Simulation summary

With hybrid DFT (HSE06), we obtain for Cd1 Cu1 F1 Te1 [#129] an electronic density of states near the Fermi level (within about 0.2 eV) of 0.089 states/eV per atom, an elastic stiffness coefficient c11 of 113.0 GPa, an elastic stiffness coefficient c12 of 46.79 GPa, an elastic stiffness coefficient c13 of 46.22 GPa, an elastic stiffness coefficient c33 of 90.17 GPa and an elastic stiffness coefficient c44 of -13.09 GPa.
With MS-PBEl, we obtain for ZrAu2Ga [Fm-3m] an electronic density of states near the Fermi level (within about 0.2 eV) of 0.331 states/eV per atom.
Calculations on Ba2 Ca1 Sb2 Sc1 [#115] with r2SCAN+SOC yield a volume per atom of 35.2 A^3/atom.
With DFT (PBEsol), we obtain for Ba2SiO4 [Fddd] (on the lattice of Sr2SiO4) (remark: without LO-TO splitting) a maximum zone-center phonon frequency (no LO-TO splitting) of 956 cm^-1. Experiment gives unstrained Ba2SiO4 (Pnma) a highest zone-centre phonon of 910 cm⁻¹ (powder, Raman).
Calculations on Hf1 O8 Sr1 V2 [#164] with PET-MAD-S 1.6 (machine-learned potential) yield a Voigt–Reuss–Hill shear modulus of 27.16 GPa, a Young's modulus (Voigt–Reuss–Hill average) of 72.62 GPa, an elastic stiffness coefficient c11 of 133.3 GPa, an elastic stiffness coefficient c12 of 71.73 GPa, an elastic stiffness coefficient c13 of 41.40 GPa and an elastic stiffness coefficient c33 of 105.4 GPa.
With DFT (r2SCAN), we obtain for Ga2 La1 Rh3 [#191] (remark: doubtful) an electronic density of states near the Fermi level (within about 0.2 eV) of 0.557 states/eV per atom.
With HISS, we obtain for La1 Sb1 Se1 Y1 [#10] an electronic density of states near the Fermi level (within about 0.4 eV) of 0.350 states/eV per atom and a highest Gamma-point phonon wavenumber of the calculated cell of 185.4 cm^-1.
Calculations on Ca2 Se5 Si1 [#8] with SevenNet-l3i5 (machine-learned potential) (remark: without LO-TO splitting) yield a maximum zone-center phonon frequency (no LO-TO splitting) of 459 cm^-1.
With HSEsol, we obtain for Nb1 Pt3 Ru6 Ta2 [#12] (at 8 GPa) a volume per atom of 14.0 A^3/atom.
Calculations on Al1 Te1 [#216] with rev-vdW-DF2 yield a heat of formation of 0.07 eV atom⁻¹.
With DFT (PBEsol), we obtain for Pb6 S1 Se5 [#12] (biaxially strained by +1% in the (100) plane, cell otherwise fixed) a strain energy of 2.074 meV per atom and an average in-plane stress (tensile positive) of 1.163 GPa.
Calculations on ordered Cs1.5Na1.5As [#166] with SevenNet-l3i5 (machine-learned potential) yield a volume per atom of 41.4 A^3/atom.